We ran GGA-PBEsol on TiHf₂TaO₈ (P2) and found that its mean bond length between the Ta site and its 6 nearest neighbours is 1.995 Å.
We ran GGA-PBEsol on SnVGe2 (Pmm2) and found that its formation energy per atom is 0.48 eV per atom.
When CdO (F-43m) is calculated with GGA-PBEsol, the average volume per atom is 16.3 A^3/atom. Experiment gives CdO (Fm-3m) a volume of 12.94 Å³/atom (diffraction).
When Li₈IrO₆ (R3̄) (under 2.5 GPa pressure) is calculated with LAK, the calculated energy band gap is 0.42 eV.
We ran SevenNet-l3i5 (machine-learned potential) on In3Ga2As2Sb3 (Cm) and found that its modulus of rigidity (Hill average) is 17.35 GPa, its Hill-averaged Young's modulus is 45.76 GPa, its Poisson's ratio (Voigt–Reuss–Hill average) is 0.319, its Vickers hardness (empirical model) is 2.620 GPa, its polycrystalline longitudinal sound velocity is 3.489 km/s and its isotropic aggregate V_S is 1.800 km/s.
When cubic gallium nitride (cell parameters taken from AlN) is calculated with GW (G0W0@PBE), the calculated energy band gap is 3.59 eV. As measured, unstrained GaN (β, F-43m) has a band gap of 3.23 eV (300 K, direct).
When V₂CoAu (P4/mmm) is calculated with LDA, the density of electronic states g(E) within roughly 0.2 eV on either side of the Fermi level is 1.419 states/eV per atom and the mean magnitude of the group velocity on the Fermi surface is 2.370 10⁵ m/s.
When IrCuAl3 (P3m1) (-3.6% biaxial strain in the (10-10) plane) is calculated with PET-MAD-S 1.6 (machine-learned potential), the E(ε) − E(0) is 36.72 meV/atom and the avg. in-plane stress (+ = tension) is -11.40 GPa.